Simulation summary

At the rSCAN level, Co3PdC (Pm-3m) shows a D(E) averaged from about 0.2 eV below to about 0.2 eV above EF of 0.578 states/eV per atom, a spin polarisation of the electronic states near the Fermi level of -58.60 % and a maximum local spin moment of 1.803 μ_B.
According to optB88-vdW, orthorhombic HfSe₂ (hafnium diselenide) (No. 62) has a computed direct band gap of 0.449 eV. As measured, HfSe2 (1T, P-3m1) has a smallest direct gap of 2.02 eV (reflectivity).
At the PBEsol+D3 level, monoclinic Ag₄KCsRb₂Te₄ (No. 12) shows a computed bandgap of 0.66 eV.
At the vdW-DF level, tetragonal Zn₂Mg₆N (No. 123) (remark: doubtful: it includes the strain energy of another functional's geometry) shows an E_f of -0.28 eV atom⁻¹.
At the optB88-vdW level, ScInAl2N4 (Cm) shows an electron effective mass m* of 0.63 m_e.
According to HSE06, trigonal MoHfCN (No. 157) (remark: doubtful: it includes the strain energy of another functional's geometry) has an E_f of -0.50 eV atom⁻¹.
At the SevenNet-l3i5+D3(BJ) (machine-learned potential) level, monoclinic CdCa₂IBr₅ (No. 8) shows a bulk modulus of 15 GPa.
According to HSE06, tetragonal PtSr₃O₄ (No. 139) has a lowest optical phonon frequency at Γ (imaginary shown as negative) of -60.70 1/cm.
At the PBEsol level, rhombohedral Al₂B₃P₄Sb (No. 160) (keeping the Al₂B₃P₄As lattice) (remark: without LO-TO splitting) shows a highest-frequency Γ mode without LO–TO splitting of 791 1/cm.
At the HSE06 level, rhombohedral ZnSrBaGe (No. 160) (remark: doubtful: it includes the strain energy of another functional's geometry) shows an E_f of -0.43 eV atom⁻¹.
At the PET-OMat-S (machine-learned potential) level, Ba2BiTaO6 (C2/m) (+3% biaxial strain in the (100) plane) shows a volume of 16.9 Å^3/atom.
At the r2SCAN-L level, tetragonal Lu₂Ba₂O₅ (No. 123) (under 12 GPa) shows a volume of 15.6 Å^3/atom.
At the PET-MAD-S 1.6 (machine-learned potential) level, LiSrZnF6 (P312) shows a volume of 13.4 Å^3/atom.
At the PBEsol level, monoclinic NbZrCN (No. 11) shows a Debye temperature from elastic constants of 708.3 K.
At the r2SCAN level, Na3Li3TePo2 (Imm2) shows an E_f of -1.01 eV atom⁻¹.
According to WC, tetragonal PdCoP (No. 129) has a volume of 12.3 Å^3/atom.